DFT results

compound & symmetry & system & functional & result & expt. \\
\hline
Al2TeSe & - & nanosheet, biaxially strained in plane by +1% & PET-OMat-S+D3(BJ) (machine-learned potential) & E_strained − E_unstrained 1.683 meV per atom; average in-plane stress σ2D (+ tensile, − compressive) 0.795 N/m & - \\
AuSbW2O8 & #3 & - & DFT (PBEsol) & conduction-band effective mass 1.95 m0 & - \\
Ti6ZnSb & #187 & pressurized to 7.5 GPa & DFT (PBE) & atomic volume 16.1 Å³/atom & - \\
ZrFe6Ge6 & P6/mmm & spins alternating (0001) planes & DFT (PBEsol) & N(E) within ~0.4 eV of EF 0.793 states/eV per atom; max. atomic spin moment ms 1.931 μ_B & ZrFe6Ge6 (P6/mmm): ordered moment 1.96 μB (for Fe, 2 K, powder neutron diffraction) \\
GaAl3B2N6 & #156 & pressurized to 4 GPa & HSE06@PBE & calculated min. direct gap 5.141 eV & - \\
MoTe2 & P21/m & +4.5% biaxial strain in the (001) plane & PBE+D3(BJ) & N(E) within ~0.4 eV of EF 0.434 states/eV per atom; E_strained − E_unstrained 45.18 meV per atom; avg. in-plane stress (+ = tension) 6.402 GPa & - \\
Cd2HgS2Se & #156 & - & PBE+D3(BJ) & enthalpy of formation -0.54 eV atom⁻¹ & - \\
GdAu2 & #191 & pressurized to 3 GPa & LDA+U & net spin moment 2.44 Bohr magnetons per atom & - \\
Hf3Se4Te2 & #164 & - & SCAN & N(E) within ~0.2 eV of EF 0.135 states/eV per atom & - \\
GeZrO3 & #221 & - & DFT (PBE) & lowest ω_opt(Γ) (< 0 if imaginary) -231.6 cm⁻¹ & - \\
W2SeTe3 & #164 & pressurized to 2 GPa & PBE+D3(BJ) & volumetric change -3.492 % & - \\
w-BN & #186 & uniaxial [0001] strain of +2%, laterally clamped & DFT (PBEsol) & static relative permittivity 7.0 & unstrained BN (hexagonal, P63/mmc): static permittivity 4 (ceramic, 298 K, at 1 MHz) \\